Computed values

PBE+D3(BJ) run on In3GaSe3S (P3m1), under biaxial strain of -1.2% in the (0001) plane (remark: without LO-TO splitting) finished: maximum zone-center phonon frequency (no LO-TO splitting) = 282 1/cm
PET-OMAD-S (machine-learned potential) run on Ca3Zn4Sb4 (Immm) (remark: without LO-TO splitting) finished: maximum zone-center phonon frequency (no LO-TO splitting) = 223 1/cm
GGA-PBE run on rock-salt ScAs (Fm-3m) (remark: without LO-TO splitting) finished: maximum zone-center phonon frequency (no LO-TO splitting) = 233 1/cm
LDA run on PtCoAl4 (P4/mmm) (remark: without LO-TO splitting) finished: maximum zone-center phonon frequency (no LO-TO splitting) = 426 1/cm
SevenNet-l3i5 (machine-learned potential) run on Ga5PAs3Sb (R3m), at the lattice parameters of In5PAs3Sb (remark: without LO-TO splitting) finished: maximum zone-center phonon frequency (no LO-TO splitting) = 236 1/cm
rev-vdW-DF2 run on BN (boron nitride) (Fmm2), under biaxial strain of -1.5% in the (010) plane (remark: without LO-TO splitting) finished: maximum zone-center phonon frequency (no LO-TO splitting) = 1427 1/cm; vs experimental value: unstrained BN (hexagonal, AA' stacking, P63/mmc): highest zone-centre phonon 1366 cm⁻¹ (Raman spectroscopy)
GGA-PBE run on BiSbO4 (bismuth antimonate) (Cmmm), +0.8% axial strain in the [010] direction (remark: without LO-TO splitting) finished: maximum zone-center phonon frequency (no LO-TO splitting) = 663 1/cm; vs experimental value: unstrained BiSbO4 (C2/c): highest zone-centre phonon 783 cm⁻¹ (powder, Raman)
PET-OMat-S (machine-learned potential) run on Ga3Al3As5P (P3m1) (remark: without LO-TO splitting) finished: maximum zone-center phonon frequency (no LO-TO splitting) = 419 1/cm